Calculated properties

When B2CoTa (Pnma) is calculated with DFT-r2SCAN, the calculated bandgap energy is 0.00 eV. We ran HSE06+D3 on MoTe4W (P-6m2) and found that its calculated bandgap energy is 0.91 eV. When CrLa2O6 (C2/c) is calculated with DFT-HSE06, the calculated bandgap energy is 3.30 eV. In experiments on CrLa2O6 (C2/c), the band gap is 2.39 eV (powder, diffuse reflectance absorption edge). We ran DFT-r2SCAN on NNbO (I41md) and found that its calculated bandgap energy is 1.44 eV. Experimentally, NNbO (P21/c) has a band gap of 2.1 eV (film). We ran r2SCAN+rVV10 on CeCl2F6 (Imm2) and found that its calculated bandgap energy is 0.79 eV. When AlCa2O6V (R-3) is calculated with DFT-r2SCAN, the calculated bandgap energy is 1.85 eV. When Cl3Lu (C2/m) is calculated with rev-vdW-DF2, the calculated bandgap energy is 4.64 eV. When ClMnSbSe2 (C2/m) is calculated with r2SCAN+rVV10, the calculated bandgap energy is 1.25 eV. When Cs3Na2H5 (I4/mmm) is calculated with DFT-HSE06, the calculated bandgap energy is 3.56 eV. We ran DFT-r2SCAN on C2CdN2S2 (Pnnm) and found that its calculated bandgap energy is 3.69 eV. We ran DD-RSH-CAM with spin-orbit coupling on Br2CsLi (P4/nmm) and found that its calculated bandgap energy is 7.36 eV. We ran DFT-HSE06 on As2CaZn2 (P-3m1) and found that its calculated bandgap energy is 1.24 eV.